Simulation summary

When Pt3PdGeSi3 (space group Pm) (+1% biaxial strain in the (010) plane, other dimensions held) is calculated with rev-vdW-DF2, the density of states within about 0.2 eV of the Fermi level is 0.263 states/eV per atom, the energy relative to the unstrained cell is 3.324 meV/atom and the mean in-plane stress, positive in tension is 3.267 GPa.
We ran PBEsol on ZnSiN$_{2}$ (space group R3m, #160) (under biaxial strain of -2.4% in the (0001) plane, other dimensions fixed) and found that its mean distance to the nearest neighbour is 1.758 Å, its shortest distance from N to its first shell of neighbours is 1.640 Å and its longest distance from N to its first shell of neighbours is 2.051 Å.
When cubic TiCaO$_{3}$ (+2% equibiaxial strain in (001)) is calculated with PBE, the volume is 12.0 Å³ per atom. Experiment gives unstrained TiCaO3 (Pnma) a volume of 11.18 Å³/atom (diffraction).
We ran HSE06 on Ag$_{2}$Cs$_{2}$SiGeO$_{6}$ (space group C2, #5) and found that its computed smallest direct gap is 3.023 eV.
When NbTaNa$_{2}$O$_{6}$ (space group P4/mmm, #123) (strained +3.38% in shear between [001] and [100]) is calculated with PBEsol (remark: doubtful), the mean electron mass is 0.40 electron masses.
We ran HSE06 on HgPbSeTe (space group R3m, #160) and found that its computed band gap is 0.78 eV.
We ran r2SCAN on SnSi$_{2}$Ge$_{3}$ (space group Imm2, #44) (uniaxially strained by -0.5% along [001]) and found that its volume is 23.4 Å³ per atom.
When SnGe (space group F-43m) is calculated with LDA (VWN) (remark: doubtful), the density of states within about 0.2 eV of the Fermi level is 0.075 states/eV per atom.
We ran LDA on CdSnS$_{2}$ (space group R$\bar{3}$m, #166) and found that its energy of formation is -0.61 eV per atom.
We ran PBE on Fe5CoSi5 (space group C2/m) and found that its largest spin moment on one atom is 1.760 μB.
We ran PBEsol on Zn$_{3}$Cd$_{3}$S$_{5}$Se (space group P3m1, #156) and found that its elastic constant C13 is 45.80 GPa, its elastic constant C33 is 119.6 GPa, its elastic constant C44 is 18.87 GPa, its Poisson's ratio (Hill average) is 0.348, its longitudinal speed of sound in a polycrystal is 4.502 km/s and its transverse speed of sound in a polycrystal is 2.176 km/s.
We ran LDA on Ru3Ir (space group Pmm2) and found that its density of states within about 0.2 eV of the Fermi level is 0.787 states/eV per atom and its mean Fermi velocity is 5.968 10⁵ m/s.
When HfSiC$_{2}$ (space group Cm, #8) is calculated with PBEsol, the volume is 12.7 Å³ per atom.
When SnCdO$_{3}$ (space group C2/m, #12) is calculated with PBE, the energy of formation is -1.34 eV per atom.
When alpha-GaN is calculated with vdW-DF2 (remark: without LO-TO splitting), the top optical phonon is 615 cm⁻¹. Experiment gives GaN (P63mc) a highest zone-centre phonon of 692 cm⁻¹ (300 K, inelastic x-ray scattering).
When PtRu (space group P$\bar{6}$m2, #187) (under 4 GPa) is calculated with rev-vdW-DF2, the volume is 14.5 Å³ per atom.